Calculated properties

Within DFT (PBE), orthorhombic Ba1 O6 Sr1 Zr2 (Amm2, No. 38) (-3% biaxial strain in the (010) plane) (remark: doubtful) is found to have an energy relative to the unstrained structure of 26.77 meV per atom. orthorhombic Ba2 O6 Ti1 Zr1 (Amm2, No. 38) was studied in hybrid DFT (HSE06), where its calculated band gap equals 4.3 eV. Experimentally, Ba2 O6 Ti1 Zr1 (alloy, Pm-3m) has a band gap of 3.3 eV (diffuse reflectance). Within DFT (r2SCAN), trigonal Ce1 O3 Sr1 (P3m1, No. 156) (-3% biaxial strain in the (0001) plane) is found to have a cell volume per atom of 15 Å^3/atom. A two-dimensional crystal of Pb1 Sb2 Te4 was studied in DFT-LDA, where its CBM depth below vacuum equals 4.5 eV. Within PBE+rVV10L, tetragonal La2 Mg1 O4 (I4/mmm, No. 139) is found to have a hole conductivity effective mass (directional harmonic mean) of 1.880 m0. w-AlN (+0.8% uniaxial strain along [11-20]) was studied in DFT (PBE), where its direction-averaged optical dielectric constant equals 4.530. When unstrained AlN (P63mc) is measured, the electronic permittivity is 4.6. Within PBE+U, MgMnTe2 (P-4m2) is found to have a max. atomic spin moment m_s of 4.594 μB. Within DFT (PBEsol), fluorite-type MgF₂ (Fm3̄m, No. 225) is found to have a Voigt–Reuss–Hill shear modulus of 36.68 GPa, a polycrystalline Young's modulus (Hill) of 99.40 GPa, a C11 of 281.8 GPa, a C12 of 30.26 GPa and a polycrystalline Poisson's ratio ν (Hill average) of 0.355. Measurements on MgF2 (P42/mnm) find a Young's modulus of 139 GPa. Measurements on MgF2 (rutile, P42/mnm) find a shear modulus of 54.6 GPa (single crystal, 293 K, Hill average from single-crystal constants, ultrasonic pulse). Measurements on MgF2 (tetragonal, P42/mnm) find a Poisson's ratio of 0.271. Within DFT (PBEsol), simple cubic Sn is found to have a near-Fermi-level density of states (DOS, window half-width ≈ 0.2 eV) of 0.559 states/eV per atom and a mean carrier speed at the Fermi energy of 13.37 10⁵ m/s. Within DFT (PBE), monoclinic Bi1 Na1 O6 Ti2 (C2/m, No. 12) is found to have a ΔE relative to P4/mmm of -40.61 meV per atom. monoclinic Fe1 Ru1 Se2 Te2 (P2/m, No. 10) (+1.5% biaxial strain in the (100) plane, other dimensions held) was studied in DFT (PBE) (remark: doubtful), where its lowest ω_opt(Γ) (< 0 if imaginary) equals 106.8 cm-1. cubic Cs2 F6 K1 Y1 (Fm3̄m, No. 225) was studied in DFT-LDA, where its effective mass of electrons equals 0.45 m0.